DFT results

ordered Hf₀.₅Zr₀.₅PtSe₄ [C2/m] by PET-MAD-S 1.6+D3(BJ) (machine-learned potential) => incompressibility 37 GPa
NiCoSi₂ [Pmm2], (110) face, 6.5 Å thick film by PBEsol => density of states within about 0.2 eV of the Fermi energy 0.606 states/eV per atom, spin polarization near the Fermi level -1.41 %, largest single-site spin moment (m_max) 0.099 Bohr magnetons
orthorhombic molybdenum digermanide, (010) face, 3.5 Å thick film by PBEsol => vacuum work function 4.34 eV
Zr₃CN₂ [P3̄m1] by PET-OMAD-S (machine-learned potential) => volume per atom 12.1 A^3/atom
AlGa₂P₃ [P3m1], (112̄0) face, 7.7 Å thick film by PBE+D3 => ionisation energy 5.51 eV
PtNi [P6̄m2], (112̄0) face, 9.4 Å thick film by PBEsol => vacuum work function 5.05 eV
Pd4Se3O [I-42m] by MACE-MPA-0 (machine-learned potential) => incompressibility 75 GPa
RuO₂ (ruthenium(IV) oxide) [P4₂/mnm], neutral B at an interstitial site, in the ruthenium-rich limit, using a cell of 24 atoms by PBEsol => defect formation energy -1.44 eV
ordered Pb₂Hf₀.₅Zr₀.₅SnO₆ [Amm2] by PBEsol => theoretical band gap 2.31 eV
VMgLiO₄ [Cmcm] by PBE => volume per atom 11.0 A^3/atom [experiment: volume = 10.80 Å³/atom (293 K, diffraction)]
wurtzite indium(III) antimonide [P6₃mc], (101̄0) face, 15.7 Å thick film by HSE06 => ionisation energy 4.83 eV [experiment: InSb (F-43m): ionisation energy = 4.8 eV (photoemission threshold)]
ordered Si₀.₅Ge₀.₃₇₅Sn₀.₁₂₅ [P3m1], neutral Ge vacancy (next to 4 Ge), vs. pure elements, 32 atoms/cell by PBEsol => defect formation energy 2.22 eV
TaW [Pm-3m], (110) surface, 11.5 Å film by PBE => vacuum work function 4.75 eV
Mo₃PtSe₈ [Pmm2], neutral Mo vacancy (site 2 of 3), supercell of 24 atoms by rVV10 => average outward movement of the atoms coordinating the defect site -0.223 Å, max. displacement of host atoms 0.614 Å
ordered NiGe₀.₂₅Si₀.₇₅ [Pm], substitutional As impurity at the Si site (site 1 of 3), 1 of 12 replaced by PBEsol (remark: doubtful: it includes the strain energy of another functional's geometry) => substitution energy 0.66 eV
ordered Si₀.₅Ge₀.₅ [Imm2], neutral Si vacancy (site 4 of 5), in the germanium-rich limit, using a cell of 50 atoms by PBEsol (remark: doubtful: it includes the strain energy of another functional's geometry) => defect formation energy 3.27 eV